Simulation summary

ScY₃P₄ in Pm3̄m, cubic was studied in PET-OMAD-S (machine-learned potential), where its cell volume per atom equals 21 Å³ per atom.

Within r²SCAN, Sn₂RuNiLa in I4̄m2, tetragonal is found to have a cell volume per atom of 22 Å³ per atom.

Within TM, Cu₃FrS₂ in P3̄m1, trigonal is found to have a cell volume per atom of 27 Å³ per atom.

Al₃Ru₄Ti in I4/mmm, tetragonal was studied in r²SCAN, where its cell volume per atom equals 14 Å³ per atom.

Au₂CaO₄ in I4₁/a, tetragonal was studied in r2SCAN+D3(BJ), where its cell volume per atom equals 13 Å³ per atom. Experiment gives it a volume of 12.86 Å³/atom (diffraction).

Within HSE06, Ga₃IrSr in I4mm, tetragonal is found to have a cell volume per atom of 21 Å³ per atom.

Au₄ScHfMg₂Sr₂ in C222, orthorhombic was studied in PET-OMat-S (machine-learned potential), where its cell volume per atom equals 25 Å³ per atom.

ordered Sr₀.₅Ca₀.₅PdO₃ in Amm2, orthorhombic was studied in r²SCAN, where its cell volume per atom equals 12 Å³ per atom.

Cd₃PbSe₄ in Cm, monoclinic was studied in r²SCAN, where its cell volume per atom equals 29 Å³ per atom.

Ga₂Ag₃Ca in Cmmm, orthorhombic ((001)-plane biaxial strain: -2%) was studied in MACE-MPA-0 (machine-learned potential), where its cell volume per atom equals 20 Å³ per atom.

Within HSE06, MnBi₂CuO₆ in C2/m, monoclinic (remark: not the ground state) is found to have a cell volume per atom of 12 Å³ per atom.

Within HSE06, ordered Rb₀.₅K₀.₅CaAs in P4mm, tetragonal is found to have a cell volume per atom of 34 Å³ per atom.

Within PBEsol, Pd₂Cl₃F₅ in Cm, monoclinic is found to have a cell volume per atom of 16 Å³ per atom.

TiCs₂Br₅I in I4mm, tetragonal was studied in r2SCANh+SOC, where its cell volume per atom equals 37 Å³ per atom.

Within PET-OMat-S (machine-learned potential), CaSn3Se4 in Cmmm is found to have a cell volume per atom of 28 Å³ per atom.

Within LDA, Cd2Zn3STe4 in R3m is found to have a cell volume per atom of 28 Å³ per atom.

Within PBEsol, W₃Ta in P4/mmm, tetragonal is found to have a cell volume per atom of 16 Å³ per atom.

Sc4PAsBiSb in P2/m was studied in r2SCAN+SOC, where its cell volume per atom equals 23 Å³ per atom.

ScZnIn2 in P4/mmm was studied in optB86b-vdW, where its cell volume per atom equals 20 Å³ per atom.

Within r²SCAN, PbZrBa₂O₆ in Fm3̄m, cubic (+0.5% uniaxial strain parallel to [111]) is found to have a cell volume per atom of 15 Å³ per atom.

ordered SbScSe₁.₅S₀.₅Te in Cm, monoclinic was studied in r2SCAN+D3(BJ), where its cell volume per atom equals 27 Å³ per atom.

cesium tin bromide in I4/mcm, tetragonal was studied in HISS, where its cell volume per atom equals 39 Å³ per atom.

Sn₅Al₃Pt₄ in P4̄3m, cubic was studied in r²SCAN, where its cell volume per atom equals 20 Å³ per atom.

Ni₄CaO₈ in R3̄m, rhombohedral was studied in r²SCAN, where its cell volume per atom equals 12 Å³ per atom.